Calculations on hexagonal lithium iodide ((0001) biaxial strain, ε = +2.4%) with GGA-PBE (remark: without LO-TO splitting) yield a highest zone-center phonon frequency of 281 cm-1. Experiment gives LiI (Fm-3m) a highest zone-centre phonon of 144 cm⁻¹ (film, far-infrared transmission).